Simulation summary

- B4 Ti1 Zr1 (P6/mmm): PBEsol+DMFT at 600 K with a fixed double counting, paramagnetic gap in the paramagnetic DMFT spectral function 0.0 eV, DFT+DMFT mass enhancement factor 1.07, γ per formula unit (DMFT) 1.7 mJ/(mol K²), max. local √⟨m_z²⟩ (DMFT) 1.55 μ_B, largest dynamically screened local magnetic moment along a single axis in the paramagnetic phase (DMFT) 0.00 μ_B
- Cd1 Fe1 Rh2 (Fm-3m), double counting: fixed, bands: pbesol, kelvin: 600: PBEsol+DMFT at 600 K with a fixed double counting, paramagnetic gap in the paramagnetic DMFT spectral function 0.0 eV, largest dynamically screened local magnetic moment along a single axis in the paramagnetic phase (DMFT) 3.01 μ_B, max. local √⟨m_z²⟩ (DMFT) 3.14 μ_B
- Co6 Ga1 Y12 (Im-3): PBEsol+DMFT at 600 K with a fixed double counting, paramagnetic gap in the paramagnetic DMFT spectral function 0.0 eV, DFT+DMFT mass enhancement factor 1.18, γ per formula unit (DMFT) 42.2 mJ/(mol K²), max. local √⟨m_z²⟩ (DMFT) 1.42 μ_B, largest dynamically screened local magnetic moment along a single axis in the paramagnetic phase (DMFT) 0.15 μ_B
- Al7 Co2 Fe2 (C2/m): PBEsol+DMFT at 600 K with a fixed double counting, paramagnetic gap in the paramagnetic DMFT spectral function 0.0 eV, DFT+DMFT mass enhancement factor 1.75, γ per formula unit (DMFT) 40.1 mJ/(mol K²), max. local √⟨m_z²⟩ (DMFT) 1.79 μ_B, largest dynamically screened local magnetic moment along a single axis in the paramagnetic phase (DMFT) 0.68 μ_B
- Cu1 Ni1 Sr2 (P63/mmc): r2SCAN+DMFT at 600 K with a fixed double counting, paramagnetic gap in the paramagnetic DMFT spectral function 0.0 eV, DFT+DMFT mass enhancement factor 1.06, γ per formula unit (DMFT) 8.1 mJ/(mol K²), max. local √⟨m_z²⟩ (DMFT) 0.81 μ_B, largest dynamically screened local magnetic moment along a single axis in the paramagnetic phase (DMFT) 0.04 μ_B
- B2 Hf1 Ni2 (C2/c), double counting: fixed, bands: pbesol, kelvin: 600: PBEsol+DMFT at 600 K with a fixed double counting, paramagnetic gap in the paramagnetic DMFT spectral function 0.0 eV, DFT+DMFT mass enhancement factor 1.17, γ per formula unit (DMFT) 7.6 mJ/(mol K²), largest dynamically screened local magnetic moment along a single axis in the paramagnetic phase (DMFT) 0.05 μ_B, max. local √⟨m_z²⟩ (DMFT) 1.06 μ_B
- C3 Nb2 Zr2 (C2/m): PBEsol+DMFT at 600 K with a fixed double counting, paramagnetic gap in the paramagnetic DMFT spectral function 0.0 eV, DFT+DMFT mass enhancement factor 1.05, γ per formula unit (DMFT) 5.6 mJ/(mol K²), max. local √⟨m_z²⟩ (DMFT) 1.67 μ_B, largest dynamically screened local magnetic moment along a single axis in the paramagnetic phase (DMFT) 0.08 μ_B
- Li3 Ni5 O10 (P1), double counting: following, kelvin: 600: PBEsol+DMFT at 600 K, paramagnetic gap in the paramagnetic DMFT spectral function 0.5 eV, largest dynamically screened local magnetic moment along a single axis in the paramagnetic phase (DMFT) 1.80 μ_B, max. local √⟨m_z²⟩ (DMFT) 1.86 μ_B
- Mo1 V1 Zr1 (Imma): r2SCAN+DMFT at 600 K with a fixed double counting, paramagnetic gap in the paramagnetic DMFT spectral function 0.0 eV, DFT+DMFT mass enhancement factor 1.10
- Co2 Fe1 Sn3 (Pmma): r2SCAN+DMFT at 600 K with a fixed double counting, paramagnetic gap in the paramagnetic DMFT spectral function 0.0 eV, max. local √⟨m_z²⟩ (DMFT) 2.13 μ_B, largest dynamically screened local magnetic moment along a single axis in the paramagnetic phase (DMFT) 1.45 μ_B
- B3 Fe10 Ga1 (Fm-3m): PBEsol+DMFT at 600 K with a fixed double counting, paramagnetic gap in the paramagnetic DMFT spectral function 0.0 eV, DFT+DMFT mass enhancement factor 2.92, γ per formula unit (DMFT) 305.6 mJ/(mol K²), max. local √⟨m_z²⟩ (DMFT) 2.19 μ_B, largest dynamically screened local magnetic moment along a single axis in the paramagnetic phase (DMFT) 1.38 μ_B
- O1 Ti2 Zr1 (Cmmm): PBEsol+DMFT at 600 K with a fixed double counting, paramagnetic gap in the paramagnetic DMFT spectral function 0.0 eV, DFT+DMFT mass enhancement factor 1.13, γ per formula unit (DMFT) 7.6 mJ/(mol K²), DMFT local moment μ_loc (instantaneous) 1.589 μ_B, long-time μ_loc (DMFT) 0.11 μ_B
- Fe1 Mn5 (Cmmm): PBEsol+DMFT at 600 K with a fixed double counting, paramagnetic gap in the paramagnetic DMFT spectral function 0.0 eV, max. local √⟨m_z²⟩ (DMFT) 3.45 μ_B, largest dynamically screened local magnetic moment along a single axis in the paramagnetic phase (DMFT) 3.17 μ_B
- HfTiSb (Pnma): r2SCAN+DMFT at 600 K with a fixed double counting, paramagnetic gap in the paramagnetic DMFT spectral function 0.0 eV, DFT+DMFT mass enhancement factor 1.20, γ per formula unit (DMFT) 7.0 mJ/(mol K²), max. local √⟨m_z²⟩ (DMFT) 1.64 μ_B, largest dynamically screened local magnetic moment along a single axis in the paramagnetic phase (DMFT) 0.30 μ_B
- Heusler Co2MnSb: PBEsol+DMFT at 600 K with a fixed double counting, paramagnetic gap in the paramagnetic DMFT spectral function 0.0 eV, max. local √⟨m_z²⟩ (DMFT) 3.73 μ_B, largest dynamically screened local magnetic moment along a single axis in the paramagnetic phase (DMFT) 3.60 μ_B
- Ga5 Mn2 (P4/mbm): PBEsol+DMFT at 600 K with a fixed double counting, paramagnetic gap in the paramagnetic DMFT spectral function 0.0 eV, max. local √⟨m_z²⟩ (DMFT) 2.79 μ_B, largest dynamically screened local magnetic moment along a single axis in the paramagnetic phase (DMFT) 2.22 μ_B
- full-Heusler Co2MnSn: PBEsol+DMFT at 600 K with a fixed double counting, paramagnetic gap in the paramagnetic DMFT spectral function 0.0 eV, max. local √⟨m_z²⟩ (DMFT) 3.71 μ_B, largest dynamically screened local magnetic moment along a single axis in the paramagnetic phase (DMFT) 3.56 μ_B
- Fe8 Ga1 (R-3), double counting: fixed, bands: r2scan, kelvin: 600: r2SCAN+DMFT at 600 K with a fixed double counting, paramagnetic gap in the paramagnetic DMFT spectral function 0.0 eV, long-time μ_loc (DMFT) 1.81 μ_B, max. local √⟨m_z²⟩ (DMFT) 2.35 μ_B
- Mn3 Sn1 (Fm-3m), double counting: fixed, bands: r2scan, kelvin: 600: r2SCAN+DMFT at 600 K with a fixed double counting, paramagnetic gap in the paramagnetic DMFT spectral function 0.0 eV, largest dynamically screened local magnetic moment along a single axis in the paramagnetic phase (DMFT) 3.54 μ_B, max. local √⟨m_z²⟩ (DMFT) 3.69 μ_B; vs experimental value: Mn3 Sn1 (P63/mmc): band gap = 0 eV (a metal, no gap)
- Co2 Ni5 (C2/c): r2SCAN+DMFT at 600 K with a fixed double counting, paramagnetic gap in the paramagnetic DMFT spectral function 0.0 eV, max. local √⟨m_z²⟩ (DMFT) 1.63 μ_B, largest dynamically screened local magnetic moment along a single axis in the paramagnetic phase (DMFT) 0.96 μ_B
- Mn1 Ru3 Ti4 (P4/mmm): r2SCAN+DMFT at 600 K with a fixed double counting, paramagnetic gap in the paramagnetic DMFT spectral function 0.0 eV
- Cu1 Sb3 Ti5 (P63/mcm): PBEsol+DMFT at 600 K with a fixed double counting, paramagnetic gap in the paramagnetic DMFT spectral function 0.0 eV, DFT+DMFT mass enhancement factor 1.20, γ per formula unit (DMFT) 14.5 mJ/(mol K²), max. local √⟨m_z²⟩ (DMFT) 1.70 μ_B, largest dynamically screened local magnetic moment along a single axis in the paramagnetic phase (DMFT) 0.20 μ_B
- Mo6Fe7 mu phase, double counting: fixed, kelvin: 600: r2SCAN+DMFT at 600 K with a fixed double counting, paramagnetic gap in the paramagnetic DMFT spectral function 0.0 eV
- Dy6 Mn23 (Fm-3m): PBEsol+DMFT at 600 K with a fixed double counting, paramagnetic (remark: 4f levels left out; 4f moments left out) gap in the paramagnetic DMFT spectral function 0.0 eV, max. local √⟨m_z²⟩ (DMFT) 3.65 μ_B, largest dynamically screened local magnetic moment along a single axis in the paramagnetic phase (DMFT) 3.47 μ_B
- Al1 Ge3 Ni4 (R3), u: 5.9, double counting: fixed, bands: pbesol, kelvin: 600: PBEsol+DMFT at 600 K with U = 5.9 eV and a fixed double counting, paramagnetic gap in the paramagnetic DMFT spectral function 0.0 eV, DFT+DMFT mass enhancement factor 1.09, γ per formula unit (DMFT) 9.7 mJ/(mol K²), largest dynamically screened local magnetic moment along a single axis in the paramagnetic phase (DMFT) 0.03 μ_B, max. local √⟨m_z²⟩ (DMFT) 0.97 μ_B
- Co2 Ga3 Mn1 (P4/mmm): r2SCAN+DMFT at 600 K with a fixed double counting, paramagnetic gap in the paramagnetic DMFT spectral function 0.0 eV, DMFT local moment μ_loc (instantaneous) 3.106 μ_B, long-time μ_loc (DMFT) 2.72 μ_B
- Y6Ir5 (I4/mmm), double counting: fixed, bands: r2scan, kelvin: 600: r2SCAN+DMFT at 600 K with a fixed double counting, paramagnetic gap in the paramagnetic DMFT spectral function 0.0 eV, DFT+DMFT mass enhancement factor 1.09, long-time μ_loc (DMFT) 0.10 μ_B, DMFT local moment μ_loc (instantaneous) 1.268 μ_B
- Zr3TiPb2N2 (P3m1): PBEsol+DMFT at 600 K with a fixed double counting, paramagnetic gap in the paramagnetic DMFT spectral function 0.0 eV, DFT+DMFT mass enhancement factor 1.10, γ per formula unit (DMFT) 10.3 mJ/(mol K²), max. local √⟨m_z²⟩ (DMFT) 1.58 μ_B, largest dynamically screened local magnetic moment along a single axis in the paramagnetic phase (DMFT) 0.22 μ_B
- H2 Sn3 Ti7 (Cmmm): PBEsol+DMFT at 600 K with a fixed double counting, paramagnetic gap in the paramagnetic DMFT spectral function 0.0 eV, DFT+DMFT mass enhancement factor 1.34, γ per formula unit (DMFT) 33.5 mJ/(mol K²), max. local √⟨m_z²⟩ (DMFT) 1.67 μ_B, largest dynamically screened local magnetic moment along a single axis in the paramagnetic phase (DMFT) 0.31 μ_B
- Al1 Ge1 Ni6 (P4/mmm): r2SCAN+DMFT at 600 K with a fixed double counting, paramagnetic gap in the paramagnetic DMFT spectral function 0.0 eV, largest dynamically screened local magnetic moment along a single axis in the paramagnetic phase (DMFT) 0.10 μ_B
- L12 FeNi3 (Pm-3m): PBEsol+DMFT at 600 K with a fixed double counting, paramagnetic gap in the paramagnetic DMFT spectral function 0.0 eV, max. local √⟨m_z²⟩ (DMFT) 2.78 μ_B, largest dynamically screened local magnetic moment along a single axis in the paramagnetic phase (DMFT) 2.56 μ_B
- C15 YCo2: r2SCAN+DMFT at 600 K with a fixed double counting, paramagnetic gap in the paramagnetic DMFT spectral function 0.0 eV; vs experimental value: band gap = 0 eV (a metal, no gap)